We ran r2SCAN+rVV10 and r2SCAN on MgCd7Te8 (F-43m) and found that its largest thickness-shear coupling k² is 0.6 %, its maximum e_31,f is 0.11 C m⁻² and its (e_31,f²/ε)_max is 0.1 GPa.

When Sc2Zr8O19 (P-4m2) is calculated with r2SCAN (remark: without LO-TO splitting), the highest-frequency Γ mode without LO–TO splitting is 701 cm^-1.

When sodium tellurate(IV) (Na2TeO3) (P2_1/c) (T = 300 K) is calculated with r2SCAN, the lattice thermal conductivity κ_L of an individual 100 nm crystallite along the a axis is 1.4 W/mK, the single-grain lattice thermal conductivity κ_l (b axis, 100 nm grain) is 1.5 W/mK and the intragrain lattice thermal conductivity along c for a grain size of 100 nm is 1.6 W/mK.

We ran r2SCAN on ordered Ga0.25Al0.75N (P-43m) and found that its largest thickness-shear coupling k² is 1.5 %, its maximum e_31,f is 0.46 C m⁻² and its (e_31,f²/ε)_max is 2.9 GPa.

When Ba2CaIn2P4 (C2/m) is calculated with r2SCAN+rVV10, the lattice vibrational free energy at 50 K is 30 meV/atom, the lattice vibrational free energy at 100 K is 25 meV/atom, the lattice vibrational free energy at 200 K is 3 meV/atom, the lattice vibrational free energy at 298 K is -29 meV/atom, the lattice vibrational free energy at 600 K is -170 meV/atom and the lattice vibrational free energy at 1000 K is -416 meV/atom.

We ran r2SCAN+rVV10 on Bi2InS4 (Pbam) and found that its volume is 24 Å³ per atom.

When KCuNpS3 (Cmcm) (T = 300 K) is calculated with r2SCAN, the κ_ph ∥ a is 4.7 W/mK, the phonon thermal conductivity along b is 0.67 W/mK and the lattice thermal conductivity along [001] is 3.2 W/mK.

When YSn2 (Cmcm) is calculated with PBEsol with spin–orbit coupling, the electron-phonon coupling strength is 0.41, the share of the total EPC constant due to the three lowest-frequency phonon branches is 23 %, the superconducting transition temperature is 0.28 K, the T_c^aniso is 0.31 K, the Tc (McMillan) is 0.32 K and the Allen-Dynes superconducting critical temperature is 0.33 K.

We ran r2SCAN on LaScS3 (Pnma) and found that its energy above hull (E_hull) is 0.0 meV/atom, its atomization energy per atom is 5.76 eV per atom and its ρ_calc is 4.07 g/cm³.

When strontium gallium tantalate (Sr2GaTaO6) (I4/m) is calculated with r2SCAN, the effective LO phonon energy ħω_LO is 72 meV.

We ran r2SCAN+U and HSE06 on ZnMnIn2O6 (R3) and found that its maximum longitudinal piezoelectric stress coefficient is 2.19 C m⁻², its highest longitudinal piezoelectric charge constant d is 10.3 pC/N, its largest shear piezoelectric modulus d is 15.2 pC/N, its absolute value of the hydrostatic piezoelectric modulus d_h is 10.6 pC/N, its largest longitudinal open-circuit electric field per unit uniaxial stress is 59.1 mV m/N and its highest electromechanical coupling constant K² (thickness mode) is 11.4 %.

We ran r2SCAN on the oxygen 1s core state in Ba3In2O6 (I4/mmm) (reference: IrO2, in space group 136) and found that its electron binding energy with the valence band edge E_v taken as zero is 527.75 eV, its shift in binding energy is -2.25 eV, its initial-state BE shift is -3.46 eV and its screening correction to the initial-state core-level shift is 1.21 eV.

We ran HSE06 with spin–orbit coupling on holes in ZnGaPS (R3m) and found that its maximum PF/τ at room temperature is 9.3 ×10¹⁰ W/(m K² s), its maximum PF/τ at 600 K is 28 ×10¹⁰ W/(m K² s) and its maximum PF/τ at 900 K is 54 ×10¹⁰ W/(m K² s).

When CB electrons in perovskite YGaO3 (Pnma) is calculated with r2SCAN with spin–orbit coupling, the thermoelectric power at room temperature and a carrier density of 1e+18 cm⁻³ is -398 uV/K, the thermoelectric power at room temperature and a carrier density of 1e+19 cm⁻³ is -207 uV/K and the thermoelectric power at room temperature and a carrier density of 1e+20 cm⁻³ is -66 uV/K.

We ran r2SCAN and HSE06 on Sr3IrO6 (P2_1/c) and found that its maximum polar LO phonon wavenumber is 708 cm^-1.

We ran r2SCAN and r2SCAN+rVV10 on β-MgCl2 (P-3m1) and found that its optical dielectric constant is 2.76, its lattice contribution to the permittivity ε_latt is 2.44, its real part of the refractive index is 1.66, its birefringence Δn is 0.067, its reflectance in the transparent region below the gap is 0.062 and its high-frequency polarizability α_∞ is 5.85 Å³ per formula unit. When MgCl2 (chloromagnesite) is measured, the refractive index is 1.675 (at 589 nm, single value).

We ran r2SCAN on LiSr2SiO4F (P2_1/m) (T = 300 K) and found that its 100 × F_cubic/F_harmonic at classical thermal displacements is 17, its percentage of the inverse lifetime of heat-carrying phonons due to four-phonon collisions is 28 and its percentage of lattice thermal conductivity from wave-like tunnelling is 41.

When Cu2BeSnSe4 (I-4) is calculated with r2SCAN, the volume is 22 Å³ per atom.

When holes in lithium diarsenate (Li4As2O7) (P-1) is calculated with r2SCAN with spin–orbit coupling (remark: The holes are so heavy that they may hop rather than move in bands, which the calculation assumes), the thermoelectric power at 900 K and a carrier density of 1e+18 cm⁻³ is 814 uV/K, the thermoelectric power at 900 K and a carrier density of 1e+19 cm⁻³ is 615 uV/K, the thermoelectric power at 900 K and a carrier density of 1e+20 cm⁻³ is 417 uV/K and the thermoelectric power at 900 K and a carrier density of 1e+21 cm⁻³ is 218 uV/K.

When Sn(SCN)F (Pnma) is calculated with HSE06, the optical dielectric constant is 3.86, the real part of the refractive index is 1.96, the birefringence Δn is 0.196, the reflectance in the transparent region below the gap is 0.106 and the high-frequency polarizability α_∞ is 11.3 Å³ per formula unit.

When Ba4OBr6 (P6_3mc) is calculated with r2SCAN+rVV10, the minimum Ba–O interatomic distance is 2.51 Å and the minimum Ba–Br interatomic distance is 3.27 Å.

We ran r2SCAN on zircon (ZrSiO4) and found that its rate of change of band-gap energy with temperature at room temperature is -0.60 meV/K, its energy gap shift due to zero-point motion is -666 meV, its band gap renormalization at room temperature is -747 meV, its ΔE_g (0 K → 300 K) is -81 meV and its ⟨ε_∞⟩ is 3.90. When it is measured, the electronic permittivity is 3.84 (zircon, at optical frequencies, approximate).

We ran r2SCAN on ordered Ba0.5Sr0.5O (P4/mmm) (remark: has imaginary modes) and found that its wavenumber of the most imaginary phonon mode is -27 cm^-1, its phonon cut-off frequency ν_max is 451 cm^-1 and its frequency of the highest longitudinal optical (LO) mode at the Γ point is 450 cm^-1.

When dirhodium trioxide (Rh2O3) (Pbcn) (T = 300 K) is calculated with r2SCAN, the 100 × F_cubic/F_harmonic at classical thermal displacements is 11, the percentage of the inverse lifetime of heat-carrying phonons due to four-phonon collisions is 2 and the percentage of lattice thermal conductivity from wave-like tunnelling is 1.

We ran r2SCAN on zinc monoarsenide (ZnAs) (P-1) (remark: may be too low, without LO-TO splitting) and found that its phonon cut-off frequency ν_max is 257 cm^-1.

We ran r2SCAN with spin–orbit coupling on holes in YI3 (R-3) and found that its thermoelectric power at 900 K and a carrier density of 1e+18 cm⁻³ is 688 uV/K, its thermoelectric power at 900 K and a carrier density of 1e+19 cm⁻³ is 490 uV/K, its thermoelectric power at 900 K and a carrier density of 1e+20 cm⁻³ is 296 uV/K and its thermoelectric power at 900 K and a carrier density of 1e+21 cm⁻³ is 117 uV/K.

When Li2CdSiO4 (Pnma) (T = 300 K) is calculated with r2SCAN, the median mean free path of heat carriers is 60 nm, the κ-weighted median phonon speed is 2.7 km/s and the thermal-conductivity-weighted median phonon lifetime is 25 ps.

When BaTm2Se4 (Pnma) (T = 600 K) is calculated with r2SCAN+rVV10, the 100 × F_cubic/F_harmonic at classical thermal displacements is 26, the percentage of the inverse lifetime of heat-carrying phonons due to four-phonon collisions is 9 and the percentage of lattice thermal conductivity from wave-like tunnelling is 15.

When Mg5Pt10Si16 (F-43m) is calculated with r2SCAN, the lattice vibrational free energy at 50 K is 43 meV/atom, the lattice vibrational free energy at 100 K is 40 meV/atom, the lattice vibrational free energy at 200 K is 25 meV/atom, the lattice vibrational free energy at 298 K is 1 meV/atom, the lattice vibrational free energy at 600 K is -114 meV/atom and the lattice vibrational free energy at 1000 K is -325 meV/atom.

When CaMg5Se6 (C2/m) (T = 300 K) is calculated with r2SCAN, the lattice thermal conductivity is 3.6 W/mK, the lattice thermal conductivity without isotope scattering is 3.6 W/mK, the κ_lat (grain size 100 nm) is 2.5 W/mK, the phonon thermal diffusivity is 1.9 mm²/s, the isochoric volumetric heat capacity is 1.83 MJ/(m³ K) and the heat-capacity-weighted phonon–phonon linewidth in per cent of frequency is 3.7.

When Cu3GaAl2Se6 (C2) is calculated with r2SCAN, the rms displacement of Se along one axis at 0 K is 4.2 pm and the rms displacement of Se along one axis at room temperature is 9.4 pm.

When FeSb2O4 (P4_2/mbc) is calculated with r2SCAN+U (remark: has imaginary modes; without LO-TO splitting), the highest-frequency Γ mode without LO–TO splitting is 731 cm^-1. Experiment gives it a highest zone-centre phonon of 709 cm⁻¹ (polarised Raman).